formula & symmetry & case & method & remark & result & experiment \\
\hline
(010)-oriented Ag$_3$InSn$_2$ surface & Cmcm, #63 & 12.8 Å thick layer & DFT-LDA & doubtful: it includes the strain energy of another functional's geometry & surface energy 0.98 J/m² & - \\
Rb$_4$OBr$_2$ & I4/mmm, #139 & - & r²SCAN & - & volume 36.6 Å³ per atom & volume 36.52 Å³/atom (diffraction) \\